{"formula": "hexagonal close-packed metallic lead", "xc": "PBE", "density of states within about 0.2 eV of the Fermi level [states/eV per atom]": 0.563}
{"formula": "D03-ordered triiron aluminide", "xc": "WC", "remark": "doubtful: the average over energy may be far from the value at the Fermi level itself, and can even change the other way", "density of states within about 0.2 eV of the Fermi level [states/eV per atom]": 0.911, "spin polarisation near the Fermi level [%]": -31.77}
{"formula": "GeO4Sn", "sg": "P21/c", "case": "biaxial ε_∥ = +0.8%, (001) plane", "xc": "PBE", "energy relative to the unstrained cell [meV/atom]": 1.273, "mean in-plane stress, positive in tension [GPa]": 2.251}
{"formula": "HfO8Si3", "sg": "C2", "xc": "PBE", "mean distance from the Hf site to its 4 nearest neighbours [Å]": 1.939}
{"formula": "Li2TaNbO6", "sg": "R-3", "xc": "PBEsol", "volume [Å³ per atom]": 11}
{"formula": "Ni3AuSn2", "sg": "P-3m1", "xc": "revPBE", "remark": "doubtful: it includes the strain energy of another functional's geometry", "formation energy [eV per atom]": -0.1}
{"formula": "BiLi4O12TaV2", "sg": "R3", "xc": "PBEsol", "volume [Å³ per atom]": 10}
{"formula": "Hf2N5Zr3", "sg": "R-3m", "case": "biaxial ε_∥ = +3%, (0001) plane", "xc": "PBEsol", "density of states within about 0.2 eV of the Fermi level [states/eV per atom]": 0.330}
{"formula": "cadmium metastannate", "sg": "R32", "xc": "PBEsol", "formation energy [eV per atom]": -1.5}
{"formula": "AlInN2", "sg": "P3m1", "xc": "rev-vdW-DF2", "density [g/cm³]": 5.752, "mean distance to the nearest neighbour [Å]": 1.996, "lattice constant a [Å]": 3.239, "lattice constant c [Å]": 16.19, "mean distance from the In site to its first shell of neighbours [Å]": 2.126}
{"formula": "SSe7Zr4", "sg": "Pm", "xc": "PBE+D3(BJ)", "volume [Å³ per atom]": 24}
{"formula": "Re2SeTe3", "sg": "P3m1", "xc": "LDA (VWN)", "remark": "doubtful", "largest spin moment on one atom [μB]": 0.000}
{"formula": "AlN5Sc3Y", "sg": "Imm2", "case": "biaxial ε_∥ = +1.2%, (010) plane", "xc": "r2SCAN", "volume [Å³ per atom]": 12}
{"formula": "Li3Ni2O6Sb", "sg": "C2/c", "case": "biaxial ε_∥ = -0.75%, (100) plane", "xc": "PBE", "longest distance from Li to its first shell of neighbours [Å]": 2.279, "strain normal to the (100) plane [%]": 0.412}
{"formula": "CdTe2Zn", "sg": "P-4m2", "case": "under uniaxial strain of +1.6% in the [001] direction", "xc": "GW (G₀W₀@PBE)", "computed band gap [eV]": 1.3}
{"formula": "ScSbSeTe2", "case": "sheet", "xc": "PBE", "remark": "doubtful", "electron affinity [eV]": 4.8}
{"formula": "InI", "sg": "Cmcm", "xc": "mBJ", "computed band gap [eV]": 1.5}
{"formula": "1:2 ordered perovskite barium magnesium niobium oxide", "case": "at 5 GPa", "xc": "WC", "hole mass (harmonic mean over directions) [m_e]": 1.181}
{"formula": "Pd2SeTe", "sg": "P-6m2", "case": "biaxial ε_∥ = +2%, (11-20) plane", "xc": "LAK", "density of states within about 0.2 eV of the Fermi level [states/eV per atom]": 0.499}
{"formula": "Al3C5Hf3", "sg": "P63/mmc", "xc": "PBE", "formation energy [eV per atom]": -0.6}
{"formula": "AsInPSb", "sg": "Pmm2", "xc": "PBEsol", "volume [Å³ per atom]": 22}
{"formula": "Bi5SbSeTe8", "case": "atomically thin sheet, ε_biax = +2% in plane", "xc": "HSE06@PBE", "electron affinity [eV]": 4.7}
{"formula": "γ-dimagnesium silicate", "case": "under uniaxial strain of -2.4% in the [110] direction", "experimental value": "unstrained Mg2SiO4 (Fd-3m): volume 9.36 Å³/atom (diffraction)", "xc": "PBEsol+D3(BJ)", "volume [Å³ per atom]": 9}
{"formula": "AgIn4", "sg": "I4/mmm", "xc": "PBE", "computed band gap [eV]": 0.0}